Computed values

1. Cu6V2S4TeSe3 (Cm): DFT-r2SCAN shortest distance from Se to its first shell of neighbours 2.338 Å, longest distance from Se to its first shell of neighbours 2.434 Å
2. HfZrTiSe6 (Cm): rev-vdW-DF2 density of states within about 0.2 eV of the Fermi level 0.163 states/eV per atom
3. TiTa2W6 (P-31m): DFT-PBEsol density of states within about 0.2 eV of the Fermi level 0.678 states/eV per atom
4. MgFeIrSn (F-43m): DFT-r2SCAN volume 16 Å³/atom
5. 3C-SiC (F-43m), -1% biaxial strain in the (111) plane: GW (G₀W₀@PBE) theoretical band gap 2.2 eV; vs measured: unstrained SiC (F-43m): band gap 2.3 eV
6. Ba2MgCdAs4 (I-4m2): DFT-HSE06 (remark: doubtful: it includes the strain energy of another functional's geometry) energy of formation -0.8 eV/atom
7. NbPd7 (Fm-3m), at 3 GPa: optB86b-vdW volume 15 Å³/atom
8. TlIBr6 (R-3m): DFT-r2SCAN (remark: doubtful) hole mass (harmonic mean over directions) 1.346 m_e
9. Li3BiTe4 (I4/mmm): DFT-HSE06 theoretical band gap 0.0 eV
10. Cu3AlGa2Te6 (Cm), Cm order with 40% unlike pairs: DFT (LDA) density of states within about 0.4 eV of the Fermi level 0.185 states/eV per atom
11. RaCrS2 (P4/nmm), +3% biaxial strain in the (001) plane: DFT-r2SCAN volume 27 Å³/atom
12. Pt3Ag5 (Cmmm): r²SCAN+SOC (remark: doubtful: it includes the strain energy of another functional's geometry) energy of formation 0.0 eV/atom